DFT results

La3Si(011) surface (space group Pnma, #62) | GGA-PBEsol | vacuum work function: 2.70 eV
FeCo2(103) surface (space group I4/mmm, #139) | r²SCAN | vacuum work function: 4.84 eV
Pt7SnSi2(001) surface (space group I4/mmm, #139) | r²SCAN | vacuum work function: 4.66 eV
SrRh3Sb2(11-3) surface (space group C2/m, #12) | GGA-PBEsol | vacuum work function: 4.04 eV
Zr5CuIn3(10-10) surface (space group P-62m, #189) | GGA-PBEsol | vacuum work function: 4.48 eV
ErMnGe(201) surface (space group Pnma, #62) | r²SCAN | vacuum work function: 3.65 eV
Zr2Se (space group Pnnm), (100) surface | r²SCAN | vacuum work function: 3.83 eV
Ba3Mg2Bi4 (space group C2/m), (401) surface | r²SCAN+rVV10 | vacuum work function: 3.79 eV
Sm2Rh3Zn(0001) surface (space group R-3m, #166) | r²SCAN | vacuum work function: 2.88 eV
Fe7Co4Ga(12-1) surface (space group P-1, #2) | r²SCAN | vacuum work function: 4.82 eV
ZrTi2N2(01-15) surface (space group R-3m, #166) | r²SCAN | vacuum work function: 3.24 eV
C40 TiSi2(10-11) surface (space group P6_222, #180) | r²SCAN | vacuum work function: 4.64 eV [experiment: TiSi2 (Fddd): work function = 4.53 eV (photoemission in ultrahigh vacuum)]
Sc3SnB (space group Pm-3m), (310) surface | r²SCAN+rVV10 | vacuum work function: 3.38 eV
Co3AgN(310) surface (space group Pm-3m, #221) | r²SCAN | vacuum work function: 4.47 eV
CaMgCu4(100) surface (space group F-43m, #216) | r²SCAN | vacuum work function: 3.67 eV
TiTaN(001) surface (space group P4/nmm, #129) | r²SCAN+rVV10 | vacuum work function: 2.90 eV
NbNi2(311) surface (space group Fd-3m, #227) | r²SCAN | vacuum work function: 4.44 eV
TiTa2B2(111) surface (space group P4/mbm, #127) | r²SCAN | vacuum work function: 4.47 eV
PrPt4In(100) surface (space group F-43m, #216) | r²SCAN | vacuum work function: 3.27 eV
Zr6CO2(11-21) surface (space group P-31m, #162) | r²SCAN | vacuum work function: 3.50 eV
Sc5C(20-1) surface (space group C2/m, #12) | r²SCAN | vacuum work function: 3.28 eV
TiNb5C5(101) surface (space group C2/m, #12) | r²SCAN | vacuum work function: 3.79 eV
Mo2OsB2(010) surface (space group Pnnm, #58) | r²SCAN | vacuum work function: 5.12 eV
YCo2Ge2(103) surface (space group I4/mmm, #139), no spin | r²SCAN | vacuum work function: 4.27 eV
Ta2CrRe (space group Fm-3m), (110) surface | r²SCAN | vacuum work function: 4.78 eV
HfTi4N6(130) surface (space group Cmcm, #63) | r²SCAN | vacuum work function: 3.14 eV
Er2CuAl (space group P4/mmm), (102) surface | r²SCAN+rVV10 | vacuum work function: 3.59 eV
AgAsSe(100) surface (space group Pnma, #62) | r²SCAN+rVV10 | vacuum work function: 4.71 eV
Ca2Ir(110) surface (space group Fm-3m, #225) | r²SCAN | vacuum work function: 2.72 eV
Zr6RuBi2(10-10) surface (space group P-62m, #189) | r²SCAN | vacuum work function: 3.72 eV
Ca3Pt2Bi3(010) surface (space group Cmcm, #63) | r²SCAN | vacuum work function: 3.15 eV
LaPdSb(10-12) surface (space group P6_3/mmc, #194) | r²SCAN | vacuum work function: 3.23 eV